Calculated properties

- magnesium antimonate [P42/mnm, tetragonal]: r²SCAN mean atomic volume 11.2 Å3/atom [measured: volume = 10.97 Å³/atom (diffraction)]
- ZnAl intermetallic [R-3m, rhombohedral], under biaxial strain of +1% in the (0001) plane: DFT-LDA mean atomic volume 14.9 Å3/atom
- Hg2Zn2SeSTe2 [P3m1, trigonal], [0001] axis strained uniaxially by +3%: GGA-PBEsol mean atomic volume 27.9 Å3/atom
- PbCd3S4 (lead cadmium sulfide) [R3m, rhombohedral]: PET-OMAD-S (machine-learned potential) mean atomic volume 26.9 Å3/atom
- Li8HfO6 (lithium hafnium oxide) [R-3, rhombohedral]: PET-MAD-S 1.6 (machine-learned potential) mean atomic volume 8.8 Å3/atom
- W2HfSi6 [C2/m]: PET-OMat-S (machine-learned potential) mean atomic volume 14.5 Å3/atom
- pre-perovskite PbTiO3 [I4/m], +1% biaxial strain in the (110) plane: SevenNet-0 (machine-learned potential) mean atomic volume 15.6 Å3/atom [measured: unstrained PbTiO3 (I4/m): volume = 14.65 Å³/atom (293 K, diffraction)]
- HfTiS4 (hafnium titanium sulfide) [Cmmm, orthorhombic], under biaxial strain of +4.5% in the (001) plane: PET-OMAD-S (machine-learned potential) mean atomic volume 21.6 Å3/atom
- TaNbC [P3m1], -1% uniaxial strain along [1-100]: PET-OMAD-S (machine-learned potential) mean atomic volume 13.7 Å3/atom
- In2AsP [P-4m2]: GGA-PBE mean atomic volume 28.0 Å3/atom
- BaFCl [F-43m, cubic], under 2 GPa pressure: PBE+D3 mean atomic volume 26.1 Å3/atom [measured: BaFCl (P4/nmm) at ambient pressure: volume = 23.25 Å³/atom (diffraction)]
- beta-silver telluride, under biaxial strain of +1.6% in the (010) plane: GGA-PBE mean atomic volume 23.8 Å3/atom [measured: unstrained Ag2Te (P21/c): volume = 22.56 Å³/atom (297 K, diffraction)]
- LaF3 [Pnma], -1% uniaxial strain along [100]: GGA-PBE mean atomic volume 14.7 Å3/atom [measured: unstrained LaF3 (P-3c1): volume = 13.69 Å³/atom (diffraction)]
- hexagonal gadolinium oxide: r²SCAN mean atomic volume 14.2 Å3/atom [measured: Gd2O3 (Ia-3): volume = 15.80 Å³/atom (293 K, diffraction)]
- HgZnSTe [P3m1], -0.75% biaxial strain in the (0001) plane: GGA-PBEsol mean atomic volume 26.4 Å3/atom
- GeSi3 [P3m1, trigonal], under biaxial strain of +2% in the (10-10) plane: GFN1-xTB (tight binding) mean atomic volume 23.2 Å3/atom